First-principles data

crystal; symmetry; observed; method; result
Ba2ZnSi2O7; C2/c, #15; -; r2SCAN+rVV10; "min. optical phonon freq. (Γ point) 75 1/cm; maximum zone-center phonon frequency with LO-TO splitting 1055 1/cm"
Be4AlC3; R-3m; -; r2SCAN; total magnetic moment per atom 0.00 Bohr magnetons per atom
NASICON-type NaTi2(AsO4)3; -; -; HSE06; calculated E_g^dir 4.32 eV
Rb6W2MoO12; Fddd; -; r2SCAN; "D_calc 4.22 g cm⁻³; E_hull (compound itself excluded from the hull) 12 meV/atom; crystal binding energy relative to isolated atoms 5.19 eV/atom"
NaPdH; P4/mmm, #123; -; r2SCAN; total magnetic moment per atom 0.00 Bohr magnetons per atom
LiLu2Te3; Immm; -; anisotropic Eliashberg theory in PBEsol; anisotropic Eliashberg T_c 0.0 K
trilithium niobate; Pmn2_1, #31; -; r2SCAN; "high-frequency dielectric constant 3.07; min. optical phonon freq. (Γ point) 116 1/cm; maximum zone-center phonon frequency with LO-TO splitting 867 1/cm"
CsLuF4; P2_1/c, #14; -; r2SCAN; total magnetic moment per atom 0.00 Bohr magnetons per atom
RbGaSn2O6; C2/m, #12; -; r2SCAN; calculated energy band gap 3.11 eV
LaSbN2; C2/c, #15; -; r2SCAN+rVV10; calculated Kane energy parameter of the lowest vertical band-to-band transition 0.00 eV
calcium silicon nitride; Pna2_1, #33; -; r2SCAN+rVV10; "D_calc 3.25 g cm⁻³; E_hull (compound itself excluded from the hull) 10 meV/atom; crystal binding energy relative to isolated atoms 5.64 eV/atom"
ordered AcBr2.5Cl0.5; Amm2, #38; -; r2SCAN; r2SCAN high-frequency relative permittivity 3.77
Li6MgBr6Cl2; Cm; -; r2SCAN; formation energy -1.78 eV/atom
CaGaN; P4/nmm, #129; -; r2SCAN+rVV10; "solar-weighted absorptance of a planar surface 53 %; daylight transmission through a film of thickness 20 nm 41 %"
Cs2LiAsO4; Cmc2_1, #36; volume = 18.69 Å³/atom (diffraction); r2SCAN+rVV10; cell volume per atom 18.3 Å^3/atom
chalcopyrite BeSiAs2; I-42d; -; HSE06; formation energy -0.29 eV/atom